Computed values

formula  space group  case  theory  V/N [Å³/atom]  lab value
rock-salt lead monotelluride  Fm-3m  -  PBE  35.4  volume 33.73 Å³/atom (diffraction)
trigonal In2Ga3AlN6  P3m1  -  SevenNet-0 (machine-learned potential)  12.9  -
wurtzite gallium(III) antimonide  -  -  PET-OMat-S (machine-learned potential)  30.0  -
cubic GeAl2O4  Fd-3m  -  PBEsol  10.7  -
rock-salt titanium(IV) carbide  Fm-3m  biaxially strained by +1.5% in the (001) plane  LAK  10.6  unstrained TiC (Fm-3m): volume 10.13 Å³/atom (diffraction)
monoclinic W3MoSi8  C2/m  -0.75% uniaxial strain parallel to [010]  PBEsol  13.3  -
Ga4B2N3Sb3  Cm  -  PBEsol  16.4  -
monoclinic HfTa2C3  C2/m  -3% uniaxial strain parallel to [010]  PET-OMat-S (machine-learned potential)  11.4  -
B4Sb2AsP  P-42m  -  PET-MAD-S 1.6 (machine-learned potential)  15.2  -
tetragonal In2WO6  P4_2/mnm  biaxially strained by -1% in the (001) plane  PBE  12.6  -
CuAu-ordered Ga2PAs  -  -  PBE  22.2  -
hexagonal zinc monoselenide  -  -  Stillinger-Weber (force field)  22.8  volume 22.39 Å³/atom (diffraction)
tetragonal HfZr3O8  P-4m2  -  CHGNet 0.3.0 (machine-learned potential)  14.7  -
rhombohedral KLiTaNbO6  R3  -  SevenNet-l3i5 (machine-learned potential)  13.0  -
orthorhombic SiGe  Imm2  biaxially strained by +1% in the (001) plane  SevenNet-0 (machine-learned potential)  22.3  -
Zn2ScAl3O8  R-3m  +0.8% biaxial strain in the (0001) plane  rigid-ion Morse (force field)  10.1  -